First-principles data

In experiments on Mn4Ta2O9 (P-3c1), the band gap is 3.5 eV (powder, UV-vis diffuse reflectance). According to r²SCAN+U, Mn4Ta2O9 (P-3c1) has a calculated VBM–CBM gap of 3.1 eV.
According to hybrid DFT (HSE06), a random alloy of MgTi0.25Ge0.75O3 (R-3) has a calculated VBM–CBM gap of 5.4 eV.
According to DFT (r2SCAN), magnesium hafnium nitride (MgHfN₂) (R3̄m) has a calculated VBM–CBM gap of 1.6 eV.
According to hybrid DFT (HSE06), a chemically disordered alloy of In₀.₆₆₇Sc₅.₃₃₃WO₁₂ (R3̄) has a calculated VBM–CBM gap of 4.6 eV.